BaFeTaO5 [P-1] by r²SCAN+U → crystallographic density Dx 6.90 g/cm3
Hf3O4 [I-4m2] by r²SCAN → E_f -2.82 eV atom⁻¹
MnZn2P2 [P-4m2] by r²SCAN+rVV10 → maximum local moment m_max 3.72 Bohr magnetons, net magnetization 0.00 T, energy gain of the FM state over the most stable alternative spin configuration -334.2 meV per magnetic atom
NiSe [F-43m] by r²SCAN+rVV10 → calculated VBM–CBM gap 0.00 eV
ZnTi2GeS6 [Cm] by r²SCAN → V/N 20.6 Å³ per atom
B2S [P-3m1] by r²SCAN → K0 166 GPa
MnFeB2 [Pmmn] by GGA-PBEsol → calculated VBM–CBM gap 0.00 eV
Al3C2N [P2_1/m] by r²SCAN → net spin moment 0.00 μ_B/atom
In2Te5(I) [Cc] by r²SCAN+rVV10 → K0 19 GPa
Sr2Pr2FeGa2ReO12 [C2/c] by r²SCAN → V/N 12.0 Å³ per atom
CaMg2N2 [P-3m1] by HSE → calculated VBM–CBM gap 3.25 eV; vs experiment: band gap 3.2 eV (trigonal P-3m1, powder, 300 K, diffuse reflectance)
ordered Mg0.75Zn0.25O [P-6m2], (21-30) surface by r²SCAN → E_surf 1.30 J m-2